{"formula": "Ce3LuTe2SeS", "sg": "Pm, #6", "xc": "MACE-MPA-0 (machine-learned potential)", "volume [Å^3/atom]": 27.2}
{"formula": "K4CdAsP", "sg": "R3m", "xc": "DFT-PBEsol", "enthalpy of formation [eV atom⁻¹]": -0.37}
{"formula": "Pd7AgCuSn3", "sg": "Imm2", "xc": "DFT-r2SCAN", "DOS within ~0.4 eV of E_F [states/eV per atom]": 0.374}
{"formula": "Sr2Y2CuAgO8", "sg": "Amm2, #38", "xc": "DFT-r2SCAN", "theoretical density [g/cm^3]": 5.886, "average nearest-neighbor distance [Å]": 2.059, "unit-cell edge length a [Å]": 5.449, "unit-cell parameter b [Å]": 5.460, "lattice constant c [Å]": 12.37}
{"formula": "CdHg2S2Se", "sg": "Cmc21, #36", "case": "at 1.5 GPa", "xc": "PET-MAD-S 1.6 (machine-learned potential)", "volume [Å^3/atom]": 26.3}
{"formula": "Cd3Y4Fe2", "sg": "P2/m, #10", "case": "no spin", "xc": "DFT-r2SCAN", "DOS within ~0.4 eV of E_F [states/eV per atom]": 0.878}
{"formula": "Zr3Ga3Al2", "sg": "Pmmm, #47", "case": "-0.75% biaxial strain in the (100) plane", "xc": "DFT-HSE06", "volume [Å^3/atom]": 18.0}
{"formula": "Al7NP6", "sg": "I-4m2, #119", "xc": "PET-MAD-S 1.6+D3(BJ) (machine-learned potential)", "lowest optical phonon frequency at Γ (imaginary shown as negative) [cm^-1]": 86.05}
{"formula": "Cd2Pd6B", "sg": "Fm-3m, #225", "xc": "DFT-PBEsol", "enthalpy of formation [eV atom⁻¹]": -0.40}
{"formula": "LaAg5Se4", "sg": "C2/m, #12", "xc": "DFT-HSE06", "calculated E_g (direct) [eV]": 0.579}
{"formula": "AlB3N4", "sg": "Amm2, #38", "xc": "DFT (LDA)", "remark": "doubtful", "directional harmonic mean hole mass ⟨1/m_h*⟩⁻¹ [m0]": 1.119}
{"formula": "BaSr2Ti3O9", "sg": "P4/mmm, #123", "case": "+3% biaxial strain in the (100) plane", "xc": "MACE-MPA-0 (machine-learned potential)", "volume [Å^3/atom]": 13.0}
{"formula": "Ti2Co3Si", "sg": "P63/mmc", "xc": "rMS-RPBEl", "volume [Å^3/atom]": 12.1}
{"formula": "CH6N3O4Re", "sg": "P-1, #2", "case": "at 4 GPa", "experiment": "CH6N3O4Re (P-1) at ambient pressure: volume = 10.30 Å³/atom (100 K, diffraction)", "xc": "rVV10", "volume [Å^3/atom]": 8.9}
{"formula": "PtMo2Se4Te2", "sg": "P3m1, #156", "xc": "TM", "remark": "doubtful: it includes the strain energy of another functional's geometry", "enthalpy of formation [eV atom⁻¹]": -0.30}
{"formula": "ZrTa3", "sg": "Fm-3m, #225", "xc": "DFT-PBEsol", "theoretical density [g/cm^3]": 14.20, "average nearest-neighbor distance [Å]": 2.888, "unit-cell edge length a [Å]": 6.669, "mean distance between the zirconium site and the 8 closest atoms [Å]": 2.888}
{"formula": "Ta2Nb2GeP7", "sg": "P1, #1", "xc": "LDA+SOC", "DOS within ~0.4 eV of E_F [states/eV per atom]": 0.335}
{"formula": "NbPt3S8", "sg": "P-3m1, #164", "case": "+3.6% biaxial strain in the (0001) plane, other dimensions held", "xc": "DFT (LDA)", "DOS within ~0.4 eV of E_F [states/eV per atom]": 0.248}
{"formula": "MgCd3Hg2Te6", "sg": "C2, #5", "xc": "PET-OMat-S (machine-learned potential)", "bulk modulus K [GPa]": 34}
{"formula": "zinc telluride", "sg": "Pnma, #62", "xc": "DFT-r2SCAN", "distance from tellurium to the furthest atom in its first coordination sphere [Å]": 2.617}
{"formula": "Ba2AuO2F", "sg": "R-3m, #166", "xc": "DFT-PBEsol", "static k value": 14.1}
{"formula": "ordered Cu2Al0.5Ga0.5", "sg": "Pmmm, #47", "xc": "DFT-r2SCAN", "enthalpy of formation [eV atom⁻¹]": -0.14}
{"formula": "Pb3Sn3S2Se4", "sg": "P-3m1, #164", "xc": "PET-OMat-S (machine-learned potential)", "remark": "without LO-TO splitting", "highest-frequency Γ mode without LO–TO splitting [cm^-1]": 215}
{"formula": "Co7Al", "sg": "Fm-3m, #225", "case": "+0.8% biaxial strain in the (001) plane", "xc": "DFT-r2SCAN", "DOS within ~0.2 eV of E_F [states/eV per atom]": 0.663, "electron spin polarization in an energy window around E_F [%]": -61.44, "max. atomic spin moment m_s [Bohr magnetons]": 1.879, "strain energy [meV/atom]": 0.321, "mean in-plane normal stress in the tension-positive convention [GPa]": 0.743}
{"formula": "Al2GaP2As", "sg": "I4mm, #107", "xc": "PET-OMAD-S (machine-learned potential)", "volume [Å^3/atom]": 16.8}
{"formula": "TiTaNbN3", "sg": "P3m1, #156", "experiment": "TiTaNbN3 (alloy, Fm-3m): Debye temperature = 673 K (calorimetric, T^3 term of low-temperature heat capacity)", "xc": "PET-OMat-S (machine-learned potential)", "c44 [GPa]": 157.6, "ν_H": 0.336, "aggregate compressional wave velocity V_P [km/s]": 6.613, "transverse acoustic velocity v_T in polycrystalline form [km/s]": 3.283, "θ_D^el [K]": 500.9}
{"formula": "ordered In0.25Al0.75P", "sg": "Amm2, #38", "case": "+2% biaxial strain in the (100) plane", "xc": "evGW0@PBEsol", "calculated band gap E_g [eV]": 1.87}
{"formula": "TiFeAs", "sg": "P-62m, #189", "xc": "WC", "DOS within ~0.2 eV of E_F [states/eV per atom]": 0.831}
{"formula": "Fe2CoGe", "sg": "F-43m, #216", "case": "-2% biaxial strain in the (110) plane", "xc": "DFT-PBEsol", "volume [Å^3/atom]": 10.9}
{"formula": "L12-ordered CoNi3", "xc": "PET-OMat-S (machine-learned potential)", "volume [Å^3/atom]": 10.8}
{"formula": "ScAlO3", "sg": "R-3c", "xc": "WC", "directional harmonic mean hole mass ⟨1/m_h*⟩⁻¹ [m0]": 0.915}
{"formula": "Rh3Sn4", "sg": "R-3m, #166", "xc": "HSEsol", "calculated band gap E_g [eV]": 0.00}